Calculated properties

crystal & symmetry & system & functional & remark & result & observed \\
\hline
alpha-GeTe & R3m & -2.4% biaxial strain in the (0001) plane & MACE-MPA-0 (machine-learned potential) & - & strain-induced change in total energy 6.746 meV per atom; mean in-plane stress (negative in compression) -1.535 GPa & - \\
WGe$_{2}$O$_{6}$ & C222, #21 & - & DFT (r2SCAN) & - & density of electronic states g(E) within roughly 0.2 eV on either side of the Fermi level 0.189 states/eV per atom & - \\
LuTiTeO6 & P312 & - & DFT (PBE) & - & ΔH$_{f}$ -2.38 eV per atom & - \\
TiO$_{2}$(B) & - & +2.4% biaxial strain in the (010) plane & optB88-vdW & doubtful & hole effective mass (harmonic mean over directions) 2.774 m_e & unstrained TiO2 (anatase, I41/amd): hole mass = 0.8 m_e \\
AlFeCo$_{2}$ & Fm-3m, #225 & - & PW91 & doubtful & density of electronic states g(E) within roughly 0.2 eV on either side of the Fermi level 0.262 states/eV per atom; spin polarization near E$_{F}$ 61.12 % & - \\
Ce2SnS5 & Pbam & +0.5% biaxial strain in the (100) plane & DFT (LDA) & doubtful & density of electronic states g(E) within roughly 0.4 eV on either side of the Fermi level 1.203 states/eV per atom; spin polarization near E$_{F}$ 63.38 % & - \\
La2FeGaO6 & R-3 & - & CHGNet 0.3.0 (machine-learned potential) & not the ground state; without LO-TO splitting & maximum zone-center phonon frequency (no LO-TO splitting) 689 cm^-1 & - \\
PbHgTi$_{4}$C$_{2}$ & P-6m2, #187 & -0.5% biaxial strain in the (11-20) plane & DFT (PBEsol) & - & density of electronic states g(E) within roughly 0.2 eV on either side of the Fermi level 0.406 states/eV per atom; strain-induced change in total energy 0.689 meV per atom; mean in-plane stress (negative in compression) -1.511 GPa & - \\
hexagonal Ta5Si3 & P63/mcm & +2% biaxial strain in the (0001) plane & PW91 & - & density of electronic states g(E) within roughly 0.4 eV on either side of the Fermi level 0.675 states/eV per atom & - \\
YHF & F-43m & on the lattice of ScHF & SevenNet-0 (machine-learned potential) & - & softest optical mode frequency at q = 0 (negative if unstable) -272.8 cm^-1 & - \\
Al$_{3}$GaO$_{6}$ & R3, #146 & -1.5% biaxial strain in the (0001) plane & HSE06@PBE & - & calculated E$_{g}$ 7.35 eV & Al3GaO6 (alloy, R-3c): band gap = 7.88 eV (film, XPS energy-loss onset) \\
ScBN$_{2}$ & Pna2$_{1}$, #33 & at 5 GPa & DFT (r2SCAN) & - & enthalpy relative to the P3m1 phase -508.4 meV per atom & - \\
stannite-type SnZnCu$_{2}$Se$_{4}$ & - & +1.5% biaxial strain in the (100) plane & DFT (LDA) & - & strain-induced change in total energy 2.099 meV per atom; mean in-plane stress (negative in compression) 1.000 GPa & - \\
ε-SnAg$_{3}$ & Pmmn, #59 & -0.75% biaxial strain in the (001) plane & DFT (PBE) & - & volume per atom 19.3 Å³/atom & unstrained SnAg3 (Pmmn): volume = 18.49 Å³/atom (diffraction) \\
Al$_{3}$InZn$_{2}$O$_{8}$ & Cm, #8 & - & optB88-vdW & - & calculated lowest direct bandgap 2.270 eV & - \\
Hg$_{2}$STe & P3m1, #156 & -2% biaxial strain in the (0001) plane & r²SCANh & doubtful: the k-mesh, or the interpolation on it, may be too coarse & calculated E$_{g}$ 0.25 eV & - \\
alpha-V$_{2}$O$_{5}$ & - & +0.5% biaxial strain in the (100) plane & DFT (PBE) & - & calculated lowest direct bandgap 2.154 eV & unstrained V2O5 (Pmmn): smallest direct gap = 2.3 eV (powder, diffuse reflectance) \\
GaAl6P7 & I-4m2 & - & DFT (PBE) & - & ΔH$_{f}$ -0.62 eV per atom & - \\
ZnTe & P6$_{3}$mc, #186 & started as P63mc (form 2) & HSEsol & - & calculated E$_{g}$ 2.15 eV & ZnTe (F-43m): band gap = 2.26 eV (bulk) \\
Ga2AlPAs2 & Imm2 & - & GFN1-xTB (tight binding) & - & bulk elastic modulus 60 GPa & - \\
GeSiO$_{4}$ & Cmmm, #65 & on the lattice of TiSiO4 & revPBE & - & calculated E$_{g}$ 1.97 eV & - \\
GeSi2 & P3m1 & -2.4% biaxial strain in the (11-20) plane & DFT (PBEsol) & without LO-TO splitting & maximum zone-center phonon frequency (no LO-TO splitting) 498 cm^-1 & - \\
CdZnO2 & R3m & +2% biaxial strain in the (0001) plane, other dimensions held & PET-OMat-S (machine-learned potential) & without LO-TO splitting & maximum zone-center phonon frequency (no LO-TO splitting) 488 cm^-1 & - \\
K2PtSeS & Pmmm & -1.6% biaxial strain in the (001) plane & GLLB-SC & - & calculated E$_{g}$ 2.05 eV & - \\
Al$_{3}$Ni$_{3}$TaTi & R3m, #160 & - & r²SCAN+rVV10 & - & calculated E$_{g}$ 0.00 eV & - \\
antifluorite Rb$_{2}$S & - & at 3 GPa & HSE06@PBE & - & calculated lowest direct bandgap 3.733 eV & - \\
MoSnO$_{5}$ & P2$_{1}$/m, #11 & - & DFT (LDA) & doubtful: it includes the strain energy of another functional's geometry & ΔH$_{f}$ -1.87 eV per atom & - \\
WN & P63/mmc & +2.25% uniaxial strain along [1-100], other dimensions held & optB88-vdW & - & density of electronic states g(E) within roughly 0.2 eV on either side of the Fermi level 0.337 states/eV per atom & - \\
TiGaInAs$_{3}$ & P3m1, #156 & - & DFT (PBE) & - & volume per atom 26.1 Å³/atom & - \\
Pt$_{2}$Ti$_{2}$SiGe & P-4m2, #115 & -1.2% uniaxial strain along [100] & DFT (r2SCAN) & - & softest optical mode frequency at q = 0 (negative if unstable) 114.4 cm^-1 & - \\
Al$_{2}$GaInP$_{4}$ & R3m, #160 & - & DFT (PBEsol) & - & lattice parameter a 3.932 Å; lattice parameter c 38.61 Å; theoretical density 3.493 g cm⁻³; average distance from each atom to its closest neighbor 2.379 Å; shortest Al–neighbor distance in the first coordination shell 2.352 Å; maximum distance from Al to its first-shell neighbors 2.390 Å & - \\
Al$_{3}$Ag & P4/mmm, #123 & - & DFT (PBEsol) & - & volume per atom 16.3 Å³/atom & - \\